First-principles data

InYS3 [#36] by HSE06+D3(BJ) -> lowest optical-branch frequency at the BZ center (negative for an imaginary mode) 40.99 cm^-1
GaNiCuBa [#160] by DFT-PBEsol -> ΔHf -0.21 eV per atom
ZnHg2Se3 [#156], at 8 GPa by Stillinger-Weber (force field) -> lowest optical-branch frequency at the BZ center (negative for an imaginary mode) 40.87 cm^-1
spinel Ni2GeO4, at 16 GPa by PET-OMat-S (machine-learned potential) (remark: without LO-TO splitting) -> ω_max(Γ) 788 cm^-1
W2ScNaO8 [#82] by hybrid DFT (HSE06) -> ΔHf -2.45 eV per atom
rock-salt AlN, -1.2% biaxial strain in the (001) plane by DFT-PBEsol -> volume per atom 8.2 Å³/atom; vs experiment: unstrained AlN (P63mc): volume = 10.43 Å³/atom (diffraction)
Zn2CdTe3 [#9] by DFT (r2SCAN) -> calculated lowest direct bandgap 1.521 eV
Nb2Ta2CN3 [#38] by hybrid DFT (HSE06) (remark: doubtful: it includes the strain energy of another functional's geometry) -> ΔHf -1.05 eV per atom
gamma-GaSe, +2.4% uniaxial strain along [1-100] by rev-vdW-DF2 -> strain energy Es 3.560 meV per atom, axial stress under uniaxial loading (tensile positive) 1.899 GPa
CsYSe2 [P-3m1] by hybrid DFT (HSE06) -> calculated lowest direct bandgap 2.990 eV
Be4CsAs3 [#123] by evGW0@r2SCAN -> calculated bandgap 1.29 eV
In3PO7 [#160] by DD-RSH-CAM -> calculated lowest direct bandgap 5.751 eV